Computed values

Zn3MnO4 in No. 221 was studied in GGA-PBEsol, where its ΔH_f equals -1.34 eV/atom.
B6N5Sb in No. 8 was studied in r²SCAN, where its mass density equals 4.412 g cm⁻³, its mean nearest-neighbor separation equals 1.612 angstrom, its unit-cell edge length a equals 9.691 angstrom, its unit-cell parameter b equals 2.629 angstrom, its length of lattice vector c equals 8.064 angstrom and its lattice angle β of the conventional cell equals 109.9 deg.
Within GGA-PBE, Ta4C3N in No. 221 (remark: doubtful) is found to have a density of states within about 0.2 eV of the Fermi energy of 0.334 states/eV per atom.
Within PET-MAD-S 1.6 (machine-learned potential), AuCu2AsTe4 in No. 111 is found to have a compression modulus of 53 GPa.
Si2GeO6 in No. 5 (-0.5% uniaxial strain along [010]) was studied in GGA-PBE, where its unit-cell edge length a equals 8.787 angstrom, its unit-cell parameter b equals 4.969 angstrom, its length of lattice vector c equals 5.564 angstrom, its mass density equals 3.073 g cm⁻³, its mean nearest-neighbor separation equals 1.642 angstrom and its min. Ge–1NN distance equals 1.745 angstrom.
GaAlAs2 in No. 160 (on the lattice of GaAlP2) was studied in HSE06@PBE, where its computed energy gap equals 1.91 eV.
Within GGA-PBEsol, sillimanite (Al2SiO5) in Pnma (+0.8% biaxial strain in the (100) plane) is found to have a computed minimum direct energy gap of 5.069 eV. In the lab, unstrained Al2SiO5 (Pnma) shows a band gap of 9.1 eV (single crystal, XPS valence edge plus core-level electron energy loss onset).
CdBiS2Cl in No. 62 (-2% biaxial strain in the (100) plane) was studied in HSE06@PBE, where its computed minimum direct energy gap equals 2.997 eV.